Computed values

Formula  Space group  Case  Functional  Remark  Result  experiment
GeSi2O6  C222  +1.6% biaxial strain in the (001) plane, other dimensions held  mBJ  -  mean electron effective mass 0.64 m_e  -
triclinic Nb3VO10  P1  (001) plane strained biaxially by -0.8%  DFT-HSE06  -  calculated smallest direct gap 3.556 eV  -
triclinic C18H10Cl2O2S2  P-1  uniaxial [100] strain of +0.75%  HSE06+D3  -  volume 11 Å³/atom  unstrained C18H10Cl2O2S2 (P-1): volume = 11.20 Å³/atom (130 K, diffraction)
tetragonal MnZn4Cd2  I4/mmm  -  DFT-r2SCAN  not the ground state  bulk modulus 67 GPa  -